Formula & Space group & Case & Theory & Remark & Highest optical phonon frequency at Γ [1/cm] & lab value \\
\hline
Cd2SeTe & P-4m2 & +1% biaxial strain in the (001) plane & Stillinger-Weber (force field) & without LO-TO splitting & 240 & - \\
wurtzite AlP & - & -1.2% biaxial strain in the (11-20) plane & MACE-MPA-0+D3(BJ) (machine-learned potential) & without LO-TO splitting & 424 & - \\
2H-AgGaO2 & - & - & PET-OMat-S (machine-learned potential) & without LO-TO splitting & 652 & AgGaO2 (3-layer polytype, R-3m): highest zone-centre phonon 674 cm⁻¹ (powder, Raman) \\
trigonal yttrium indium nitride YIn2N3 & P-3m1, no. 164 & - & PBEsol & without LO-TO splitting & 562 & - \\
tetragonal beryllium zinc selenide BeZnSe2 & I-42d, no. 122 & - & PBE & without LO-TO splitting & 501 & - \\
trigonal indium gallium nitride InGaN2 & P3m1, no. 156 & at 9 GPa & PET-OMAD-S (machine-learned potential) & without LO-TO splitting & 690 & - \\
trigonal titanium tin sulfide TiSnS & P3m1, no. 156 & - & PBE & without LO-TO splitting & 362 & - \\
trigonal barium strontium zirconium oxide Ba2SrZr3O9 & P-3m1, no. 164 & - & MACE-MPA-0 (machine-learned potential) & without LO-TO splitting & 762 & - \\
hexagonal rubidium copper selenide Rb5CuSe3 & P-62m, no. 189 & +3% biaxial strain in the (11-20) plane, other dimensions held & r²SCAN & without LO-TO splitting & 170 & - \\
TiCrC2 & R-3m & - & SevenNet-l3i5 (machine-learned potential) & without LO-TO splitting & 641 & - \\
CuAu-ordered InGaP2 & - & - & SevenNet-0 (machine-learned potential) & without LO-TO splitting & 311 & InGaP2 (alloy, F-43m): highest zone-centre phonon 372 cm⁻¹ (infrared transmission) \\
tetragonal GeZrO4 & P-4m2, no. 115 & - & r²SCAN & without LO-TO splitting & 713 & GeZrO4 (I41/a): highest zone-centre phonon 802 cm⁻¹ (powder, Raman spectroscopy) \\
rhombohedral scandium gallium aluminum oxide Sc2GaAlO6 & R3, no. 146 & - & SevenNet-l3i5 (machine-learned potential) & without LO-TO splitting & 662 & - \\
monoclinic BiSbSeTe2 & Cm, no. 8 & - & PET-MAD-S 1.6+D3(BJ) (machine-learned potential) & without LO-TO splitting & 183 & - \\
rock-salt RbF & - & - & r²SCAN & without LO-TO splitting & 158 & highest zone-centre phonon 156 cm⁻¹ (far-infrared reflection) \\
trigonal magnesium zinc sulfide MgZn2S3 & P3m1, no. 156 & - & PBEsol & without LO-TO splitting & 414 & - \\
ScInN2 & P4/mmm & -1% uniaxial strain along [110] & PBEsol & without LO-TO splitting & 505 & - \\
trigonal BaGeMoO6 & P312, no. 149 & - & PBE & without LO-TO splitting & 731 & - \\
α-Ti & P63/mmc & +1.8% shear strain between [0001] and [1-100] & PET-MAD-S 1.6 (machine-learned potential) & without LO-TO splitting & 193 & - \\
tetragonal lead magnesium sulfide PbMgS2 & I4/mcm, no. 140 & - & PBE & without LO-TO splitting & 340 & - \\
ZrS2 & - & sheet & PBE & without LO-TO splitting & 332 & - \\
α-rhombohedral B & - & -0.75% uniaxial strain along [1-100] & r²SCAN & without LO-TO splitting & 1197 & - \\
Nb4BPTe2 & P-3m1 & - & SevenNet-l3i5 (machine-learned potential) & without LO-TO splitting & 490 & - \\
monoclinic gallium aluminum arsenide Ga3AlAs4 & Cm, no. 8 & +1% biaxial strain in the (001) plane & GFN1-xTB (tight binding) & without LO-TO splitting & 314 & - \\